DFT results

Pb2BiPO6 [P4/mmm] by GGA-PBE (remark: doubtful: it includes the strain energy of another functional's geometry) => E_f -0.96 eV atom⁻¹
TiNi [P4/nmm], at p = 7.5 GPa by GGA-PBE => near-Fermi-level density of states (DOS, window half-width ≈ 0.2 eV) 1.107 states/eV per atom, avg. Fermi velocity vF 2.389 10⁵ m/s
Tl3SbTe3 [R3m] by rSCAN => directionally averaged hole effective mass (harmonic mean) 0.674 m0
ZrMnAuIn [P4mm] by GGA-PBEsol => net magnetic moment μ 0.72 Bohr magnetons per atom
SnBi [I-4m2] by r²SCAN => lowest ω_opt(Γ) (< 0 if imaginary) 45.06 cm^-1
Au by EAM (force field) => bulk modulus B0 146 GPa; vs experiment: bulk modulus = 169 GPa (polycrystal, hard-drawn)
Fe2PtPd3Ni2 [Amm2] by EAM (force field) => lowest ω_opt(Γ) (< 0 if imaginary) 74.66 cm^-1
SbVS4 [P-6m2], on the lattice of SbNbS4 by rev-vdW-DF2 => near-Fermi-level density of states (DOS, window half-width ≈ 0.2 eV) 0.576 states/eV per atom, spin polarisation near the Fermi level -24.05 %, highest spin moment of any atom 0.803 μB
HgZn5Se2Te4 [P3m1] by LDA (remark: doubtful: the gap is so narrow that the bands may be inverted) => average electron effective mass 0.05 m0
Sn3S2Se [I4/mmm], lattice fixed to that of Pb3S2Se by GGA-PBEsol => average nearest-neighbor distance 2.918 Å, average distance from the Sn site to its 6 nearest neighbors 2.986 Å
ZrS2, sheet, -1.5% biaxial strain in its plane by LDA (remark: without LO-TO splitting) => highest-frequency Γ mode without LO–TO splitting 357 cm^-1
In2S3 [R-3c] by GGA-PBE => directionally averaged hole effective mass (harmonic mean) 0.694 m0
K2PtSeS [Pmmm], biaxial ε∥ = -0.8%, (001) plane by PBE0@PBE => theoretical smallest direct gap 3.475 eV
trigonal Se [P3_121] by PW91 => cell volume per atom 28.6 A^3/atom; vs experiment: volume = 26.10 Å³/atom (diffraction)
Sn2GeSi3N8 [Pm], +2.25% biaxial (001) strain at constant perpendicular cell length by GGA-PBEsol (remark: doubtful) => directionally averaged hole effective mass (harmonic mean) 2.106 m0
Cd2Al3InSe8 [C2] by GGA-PBE => average electron effective mass 0.17 m0
Y4MnO7 [C2/m] by r²SCAN => theoretical gap between occupied and unoccupied bands at the sampled k-points (may overestimate the band gap, reported as 0 below 0.1 eV) 1.08 eV
CdZnSn2O6 [R3], biaxial ε∥ = +1.5%, (10-10) plane by LDA => cell volume per atom 12.0 A^3/atom
MgZnO2 [R-3m], +0.5% uniaxial strain along [11-20] by GGA-PBEsol (remark: without LO-TO splitting) => highest-frequency Γ mode without LO–TO splitting 612 cm^-1
HfSnS4, 2D slab, lattice fixed to that of TiSnS4 by HSE => theoretical smallest direct gap 1.973 eV
CSi5 [P3m1] by SevenNet-l3i5 (machine-learned potential) => E_f 0.22 eV atom⁻¹
C14 ZrMn2 [P6_3/mmc] by LAK (remark: doubtful) => highest spin moment of any atom 1.967 μB
VOBr, 2D slab, uniaxial Δa/a0 = +2%, with a the shortest lattice vector by GGA-PBEsol => near-Fermi-level density of states (DOS, window half-width ≈ 0.2 eV) 0.774 states/eV per atom, spin polarisation near the Fermi level 100 %, highest spin moment of any atom 1.839 μB
Ca2TiGeO6 [R3] by MACE-MPA-0 (machine-learned potential) => E_f -2.82 eV atom⁻¹
In3P2Sb [P3m1] by rSCAN => theoretical VBM–CBM gap 0.00 eV
HfTiSSe3 [P3m1] by PBE+D3(BJ) => bulk modulus B0 38 GPa
MoReS4, 2D slab, biaxial in-plane strain ε = -1.2% by GGA-PBE => average nearest-neighbor distance 2.394 Å, separation of the outermost nuclei along the surface normal 3.324 Å, minimum first-shell distance around Mo 2.408 Å, longest Mo–neighbour distance in the first coordination sphere 2.458 Å
SnGeSb4Te8 [C2/m], biaxial ε∥ = -2.4%, (100) plane by GGA-PBE => lattice parameter a 27.16 Å, unit-cell parameter b 4.207 Å, length of lattice vector c 7.477 Å, volumetric mass density 6.635 g/cm^3, average nearest-neighbor distance 2.970 Å, minimum first-shell distance around Te 2.948 Å
Cd3ZnSe4 [P3m1] by Stillinger-Weber (force field) => cell volume per atom 26.3 A^3/atom
Hf2Zr3O10 [I4/mmm], biaxial ε∥ = +1.2%, (001) plane by GGA-PBEsol => out-of-plane strain normal to (001) -0.441 %
Pd4GeSi3 [R3] by r²SCAN => cell volume per atom 14.6 A^3/atom
K2Se [P6_3/mmc] by HSE06@PBE => theoretical smallest direct gap 2.966 eV